Computed values

formula  space group  functional  remark  result  measured
triclinic Mo1 Na2 O6 V1  P1, triclinic  r2SCAN+U  -  largest atomic moment 0.64 μB; magnetisation 0.00 T; lead of parallel spins over the best other order -44 meV per magnetic atom  -
triclinic Cu3 Nb2 O8  P-1, triclinic  r2SCAN+U  -  largest atomic moment 0.71 μB; magnetisation 0.00 T; lead of parallel spins over the best other order -7 meV per magnetic atom  ordered moment = 0.69 μB (triclinic, polar helicoidal magnetic phase, powder, for Cu, 1.6 K)
tetragonal Mg30 Ni1 O32 Sr1  P4/mmm, tetragonal  r2SCAN+U  the magnetic order is undecided  largest atomic moment 1.69 μB; magnetisation 0.04 T; lead of parallel spins over the best other order 0.0 meV per magnetic atom  -
MoRuP  Pnma  r²SCAN  -  largest atomic moment 0.49 μB; magnetisation 0.00 T; size of the spin polarisation at Fermi level 0.00 %; lead of parallel spins over the best other order -8 meV per magnetic atom  -
MnAl2CrN4  I-4  r²SCAN  -  largest atomic moment 3.59 μB; magnetisation 0.00 T; lead of parallel spins over the best other order -60 meV per magnetic atom  -
monoclinic Ga1 Mo3 O8 Rh1  Cc, monoclinic  r2SCAN+U  -  largest atomic moment 1.53 μB; magnetisation 0.00 T  -
cubic Ba1 Cs1 O6 Ta1 W1  F-43m, cubic  r²SCAN  -  largest atomic moment 0.58 μB; magnetisation 0.00 T; size of the spin polarisation at Fermi level 0.00 %; lead of parallel spins over the best other order -10 meV per magnetic atom  -
K15NaNi8O16  Cm  r2SCAN+U  -  largest atomic moment 1.37 μB; magnetisation 0.00 T; lead of parallel spins over the best other order -7 meV per magnetic atom  -
tetragonal Ge1 Mn2 O6  P42/mnm, tetragonal  r2SCAN+U  -  largest atomic moment 2.54 μB; magnetisation 0.00 T; lead of parallel spins over the best other order -18 meV per magnetic atom  -
monoclinic Ag1 Cu2 O12 Sr2 V3  C2/c, monoclinic  r2SCAN+U  the magnetic order is undecided  largest atomic moment 0.74 μB; magnetisation 0.05 T; lead of parallel spins over the best other order 0.0 meV per magnetic atom  -
Li2Ca5MgSc4O11  R3m  r²SCAN  the magnetic order is undecided  largest atomic moment 0.15 μB; magnetisation 0.03 T; size of the spin polarisation at Fermi level 6 %  -
monoclinic Ir2 Mn1 Se4  P2/m, monoclinic  r²SCAN  -  largest atomic moment 4.02 μB; magnetisation 0.00 T; lead of parallel spins over the best other order -93 meV per magnetic atom  -
monoclinic Cd2 Mn1 Ni1 O4  P2/c, monoclinic  r2SCAN+U  -  largest atomic moment 4.25 μB; magnetisation 0.00 T; lead of parallel spins over the best other order -12 meV per magnetic atom  -
VSi2O6  C2/c  r2SCAN+U  the magnetic order is undecided  largest atomic moment 0.79 μB; magnetisation 0.11 T; lead of parallel spins over the best other order 0.0 meV per magnetic atom  -
cubic O8 W3 Zr1  Pm-3m, cubic  r2SCAN+U  -  largest atomic moment 1.13 μB; magnetisation 0.56 T; lead of parallel spins over the best other order 11 meV per magnetic atom  -
rhombohedral Ni1 O2 Pt1  R-3m, rhombohedral  r²SCAN  -  largest atomic moment 1.11 μB; magnetisation 0.28 T; size of the spin polarisation at Fermi level 79 %; lead of parallel spins over the best other order 25 meV per magnetic atom  -